{"formula": "osbornite (titanium mononitride)", "case": "ε_biax = +1% in the (110) plane", "xc": "SevenNet-0 (machine-learned potential)", "volume [Å³ per atom]": 9.7, "experiment": "unstrained TiN (Fm-3m): volume 9.51 Å³/atom (diffraction)"}
{"formula": "HfNiSi", "sg": "F4̄3m, no. 216", "case": "P = 2 GPa", "xc": "HSE06", "calculated band gap [eV]": 0.94}
{"formula": "B4 zinc(II) oxide", "case": "+2% strain along the [0001] axis, no transverse cell relaxation", "xc": "GW (G0W0 from PBE)", "calculated band gap [eV]": 1.73, "experiment": "unstrained ZnO (P63mc): band gap 3.3 eV (298 K)"}
{"formula": "HfN₃Zr₂", "sg": "I4/mmm, no. 139", "xc": "PET-OMAD-S (machine-learned potential)", "formation energy [eV per atom]": -1.97}